With HSE06+D3, we obtain for C18H12F4 (P-1) (-2% strain applied along the [010] axis) a volume of 10 Å³/atom. In the lab, unstrained C18H12F4 (P-1) shows a volume of 10.41 Å³/atom (183 K, diffraction).